When AlLaO6P2 [R-3m] is calculated with QSGW (remark: doubtful: the k-points may have missed a band edge, or a crossing of bands), the calculated E_g is 6.19 eV.

We ran HSE06 on S7Sn3TeTi [P3m1] (+1.2% uniaxial strain along [11-20]) and found that its calculated E_g is 0.00 eV.

When HfMoO6Sr2 [Fm-3m] (on the lattice of Ba2HfMoO6) is calculated with MN12-SX, the calculated E_g is 0.00 eV.

When BiCa2O6Sc [Fm-3m] (on the lattice of Sr2ScBiO6) is calculated with HSE06, the calculated E_g is 3.86 eV.

We ran GW (G0W0@HSE06) on AlGe3H12N [R3m] and found that its calculated E_g is 7.17 eV.

We ran PBEsol on Cr5Si [Cmmm] (at 5 GPa) (remark: doubtful) and found that its calculated E_g is 0.00 eV.

We ran DD-r2SCANH on MgGeN2 [R-3m] (+1% uniaxial strain along [1-100], other dimensions held) and found that its calculated E_g is 4.31 eV. In the lab, MgGeN2 (Pna21) shows a band gap of 4.28 eV (film, optical transmittance).

When AlIn3N5Sc [Imm2] (+3% biaxial strain in the (001) plane, other dimensions held) is calculated with GAM, the calculated E_g is 0.42 eV.

We ran HSE06 on CaFe2O4Sr [I4/mmm] and found that its calculated E_g is 0.00 eV.

We ran DD-r2SCANH on mercuric cyanamide [P2_1/c] (-1.5% biaxial strain in the (001) plane) and found that its calculated E_g is 3.65 eV.

We ran WC on sodium antimony hexafluoride [Fm-3m] and found that its calculated E_g is 4.97 eV.

When Al2N5Sc2Y [C2/m] is calculated with PBEsol, the calculated E_g is 0.68 eV.

When HgMg2Se4Zn [Cm] (-1% uniaxial strain along [100]) is calculated with PBEsol, the calculated E_g is 1.01 eV.

When Pb5S2SeTe2 [I4mm] (at 6 GPa) is calculated with HSE06, the calculated E_g is 0.17 eV.

When C3H9Br2ITe [C2/c] is calculated with HSE06, the calculated E_g is 3.32 eV.

When BaPbTa2O6 [P4/mmm] is calculated with v2-sregTM, the calculated E_g is 0.00 eV.

When decane [P-1] (at 0.5 GPa) is calculated with HSE06+D3, the calculated E_g is 8.18 eV.

When BaSc2B2O7 [Cmcm] is calculated with r2SCAN+rVV10, the calculated E_g is 5.27 eV.

We ran AM05 on SrC2 [C2/m] and found that its calculated E_g is 2.27 eV.

When Bi5InSr2 [Cmmm] is calculated with rMS-RPBEl, the calculated E_g is 0.00 eV.

We ran SOGGA11-X on sodium tetraselenophosphate [Pmn2_1] (on the lattice of Ag3PSe4) and found that its calculated E_g is 4.01 eV.

We ran HSEsol+SOC on RbRhS2 [R3m] (on the lattice of CsRhS2) and found that its calculated E_g is 2.13 eV.

When C20H20F6O4PS12 [P-1] (at 1.5 GPa) is calculated with HSE06+D3(BJ), the calculated E_g is 0.00 eV.

When elemental phosphorus [Fmmm] (at 3 GPa) is calculated with TASK, the calculated E_g is 0.00 eV. Experimentally, P (black phosphorus (orthorhombic), Cmce) at ambient pressure has a band gap of 0.33 eV (4.4 K, scanning tunneling spectroscopy).